1. Mn3V2O8 in Cmce: hybrid DFT (HSE06) computed minimum direct band gap 3.07 eV
2. Tm3AsS2 in Immm: anisotropic Eliashberg theory in r²SCAN superconducting transition temperature from anisotropic Eliashberg theory in r2SCAN, including any correction for spin-orbit coupling 0.5 K
3. Li2ZnGeO4 in Pc: r²SCAN+rVV10 (remark: without LO-TO splitting) highest Γ-point phonon frequency 754 cm^-1
4. elpasolite Cs2LiTmCl6: DFT (r2SCAN) heat of formation -2.5 eV/atom
5. Pb15TiO17 in Pmm2: DFT (r2SCAN) minimum Grüneisen parameter of zone-center modes above 50 cm⁻¹ -0.53, mode Grüneisen parameter of the highest-frequency zone-center phonon -0.53, dω/dP of the highest-frequency Γ-point mode -21.08 cm⁻¹ per GPa, maximum phonon frequency ω_max at the Gamma point (no NAC) 801 cm^-1, pressure derivative of the highest Raman-active phonon frequency -21.08 cm⁻¹ per GPa, bulk modulus B under hydrostatic conditions 20 GPa
6. BaSr2O3 in P-3m1, #164: hybrid DFT (HSE06) computed electronic band gap 4.2 eV
7. Cu(NH3)2(C2N3)2 in P21/c, #14: r²SCAN+rVV10 mean atomic volume 11 Å3/atom; vs observed: volume 11.93 Å³/atom (298 K, diffraction)
8. BaMg2P2 in P-3m1, #164: r²SCAN+rVV10 phononic thermal conductivity κph parallel to the crystallographic a axis at 300 K from the BTE at the r2SCAN level 7.45 W/mK, b-axis κl at T = 300 K obtained by solving the BTE with the r²SCAN functional 7.45 W/mK, lattice thermal conductivity along the c axis at 300 K (BTE, r2SCAN) 5.65 W/mK, thermal-conductivity-weighted median phonon mean free path at 300 K from r2SCAN BTE calculations 54.1 nm, κL (avg., isotopically pure, 300 K, r2SCAN-BTE) 6.96 W/mK, four-phonon scattering fraction for heat-carrying modes at 300 K from the Boltzmann transport equation with r2SCAN 4.0 %